DFT results

Calculations on barium monoferrite (BaFe$_2$O$_4$) (F$\bar{4}$3m, #216) with r²SCAN+U yield a ΔH$_f$ of -1.87 eV per atom.
With DFT (PBE), we obtain for SrCu$_2$GeSe$_4$ (Ama2, #40) (compare: mixture) a DFT-PBE atomic volume of 24.54 A^3/atom and a formation energy ΔE$_f$ at the Perdew–Burke–Ernzerhof level of -0.696 eV per atom.
With r2SCAN meta-GGA, we obtain for Li$_2$MgTl (Fm$\bar{3}$m, #225) a ΔH$_f$ of -0.22 eV per atom.
Calculations on barium titanium trisulfide (BaTiS$_3$) (P6$_3$/mmc, #194) with HSE06 hybrid DFT yield a theoretical E$_g$ (direct) of 0.32 eV. Experiment gives BaTiS3 (quasi-1D hexagonal, P63cm) a band gap of 0.28 eV (optical absorption).
With r²SCAN+rVV10, we obtain for CrAsTe$_3$ (P3m1, #156) a theoretical E$_g$ (direct) of 0.67 eV.
Calculations on Nb$_5$Rh$_3$ (P$\bar{4}$m2, #115) with DFT (PBE) yield a magnetic moment of 0.00 μB per atom.
With r²SCAN+rVV10, we obtain for RaBaPb (Pm, #6) a ΔH$_f$ of -0.67 eV per atom.
With the RPA on formation and cohesion (on PBE's orbitals), we obtain for LaIr$_3$Si$_2$ (P6/mmm, #191) an E$_f$ (RPA) of -0.90 eV per atom.
Calculations on CdGa$_2$SiSb$_4$ (I$\bar{4}$2m, #121) with r²SCAN+rVV10 yield a ΔH$_f$ of -0.08 eV per atom.
Calculations on VMo$_3$O$_6$ (R3, #146) with r2SCAN meta-GGA yield a maximum local moment m$_{max}$ of 1.36 μ_B, a J$_s$ of 0.00 T, an abs((N_↑ − N_↓)/(N_↑ + N_↓)) at E$_F$ of 0.0 % and a magnetic energy difference ΔE = E$_{other}$ − E$_{FM}$ (lowest-energy other order) of -361 meV per magnetic atom.
Calculations on HfZr2Se4S2 (C2/m) with r²SCAN+rVV10 yield a ΔH$_f$ of -1.64 eV per atom.
With r2SCAN meta-GGA, we obtain for cadmium metatantalate (CdTa$_2$O$_6$) (P4$_2$/mnm, #136) a mean atomic volume of 12.4 A^3/atom.
With DFT (PBE), we obtain for Fe$_2$TaSi (Fm$\bar{3}$m, #225) a maximum local moment m$_{max}$ of 0.90 μ_B, a J$_s$ of 0.00 T, an abs((N_↑ − N_↓)/(N_↑ + N_↓)) at E$_F$ of 0.0 % and a magnetic energy difference ΔE = E$_{other}$ − E$_{FM}$ (lowest-energy other order) of -20 meV per magnetic atom.
Calculations on FeCoRuGe (F$\bar{4}$3m, #216) with r2SCAN meta-GGA yield a maximum local moment m$_{max}$ of 3.14 μ_B, a J$_s$ of 1.16 T, an abs((N_↑ − N_↓)/(N_↑ + N_↓)) at E$_F$ of 100 % and a magnetic energy difference ΔE = E$_{other}$ − E$_{FM}$ (lowest-energy other order) of 180 meV per magnetic atom. In the lab, it shows a saturation moment per atom of 1.25 μB (5 K, isothermal magnetisation).
With r2SCAN meta-GGA, we obtain for ZnMn2O3 (P-3m1) a maximum local moment m$_{max}$ of 4.17 μ_B, a J$_s$ of 0.00 T and a magnetic energy difference ΔE = E$_{other}$ − E$_{FM}$ (lowest-energy other order) of -86 meV per magnetic atom.
Calculations on LiFePO4 (Cmcm) with PBE+U yield a theoretical band gap of 3.49 eV.
With r²SCAN+rVV10, we obtain for LaBi$_2$ (Pnma, #62) a ΔH$_f$ of -0.86 eV per atom.
With r²SCAN+rVV10, we obtain for Rb$_2$MgSb$_4$O$_{12}$ (P$\bar{3}$1m, #162) a ΔH$_f$ of -1.76 eV per atom.
Calculations on BiBS$_3$ (P6$_3$, #173) with HSE06 hybrid DFT yield a theoretical E$_g$ (direct) of 2.47 eV.
Calculations on Ba2TeSe3 (Pc) with r²SCAN+rVV10 yield a magnetic moment of 0.00 μB per atom.
With DFT (PBE), we obtain for TiVMn$_3$ (P4/nmm, #129) a maximum local moment m$_{max}$ of 0.54 μ_B, a J$_s$ of 0.08 T, an abs((N_↑ − N_↓)/(N_↑ + N_↓)) at E$_F$ of 18 % and a magnetic energy difference ΔE = E$_{other}$ − E$_{FM}$ (lowest-energy other order) of 2 meV per magnetic atom.
With r²SCAN+rVV10, we obtain for Pa2O3Cl4 (C2/m) a theoretical density of 5.23 g/cm^3 and a cohesive energy of 6.06 eV per atom.
Calculations on antimony telluride iodide (SbTeI) (C2/m, #12) with r²SCAN+rVV10 yield a theoretical density of 5.84 g/cm^3, an energy above the convex hull of competing phases of -27 meV atom⁻¹ and a cohesive energy of 2.51 eV per atom. Experimentally, SbTeI (orthorhombic) has a density of 5.96 g/cm³ (X-ray density).
Calculations on Ti$_2$Pb$_2$C (P6$_3$/mmc, #194) with r2SCAN meta-GGA yield a mean atomic volume of 18.9 A^3/atom.
Calculations on P2NCl7 (R-3) with r²SCAN+D4 yield a ΔH$_f$ of -0.74 eV per atom.
With r2SCAN meta-GGA, we obtain for trüstedtite (trinickel tetraselenide) a ΔH$_f$ of -0.37 eV per atom.
Calculations on PbMnO3 (P2/c) with r²SCAN+rVV10 yield a theoretical band gap of 0.00 eV.
Calculations on zinc tetraphosphide (ZnP$_4$) (P4$_1$2$_1$2, #92) with HSE06 hybrid DFT yield a theoretical E$_g$ (direct) of 1.59 eV.
With HSE06 hybrid DFT, we obtain for NiF3 (R-3) a theoretical band gap of 2.67 eV.
With r²SCANh, we obtain for BaAl$_2$Te$_4$ (P4/nbm, #125) a theoretical E$_g$ (direct) of 2.55 eV and a theoretical density of 4.64 g/cm^3.
Calculations on AgMgO$_2$ (I4/mcm, #140) with r2SCAN meta-GGA yield a theoretical density of 5.64 g/cm^3, an energy above the convex hull of competing phases of 148 meV atom⁻¹ and a cohesive energy of 3.98 eV per atom.
Calculations on NiTi$_2$N$_2$ (I4/mmm, #139) with r2SCAN meta-GGA yield a bulk modulus K of 256 GPa.